Calculated properties

Sr2BiF2 (I4/mmm) was studied in r²SCAN, where its formation energy from the elements equals -2.96 eV atom⁻¹.
Within rMS-RPBEl, Lu substituting for Ti in C54 TiSi2 (Fddd) (1 in 12) is found to have a D(E) averaged from about 0.4 eV below to about 0.4 eV above E_F of 0.378 states/eV per atom.
Sc5Pd4Zn (P4/mmm) was studied in BEEF-vdW, where its D(E) averaged from about 0.2 eV below to about 0.2 eV above E_F equals 0.784 states/eV per atom.
As substituting for P in wurtzite InP (P63mc) (1 in 18) was studied in DD-PBE0, where its calculated max. energy gap near E_F equals 1.157 eV and its calculated HOMO-LUMO energy gap ΔE_HL equals 1.157 eV. In the lab, InP (P63mc) shows a band gap of 1.42 eV (nanostructure, 300 K, photoluminescence).